Computed values

## LuYH₄ (P4/mmm), (1+1) SL
HSE06 results
calculated bandgap energy: 0.0 eV

## CdZn3S4 (P-4m2)
HSE06 results
calculated bandgap energy: 2.9 eV
observed: Cd0.25Zn0.75S (alloy, P63mc): band gap = 3.2 eV (film, optical absorption)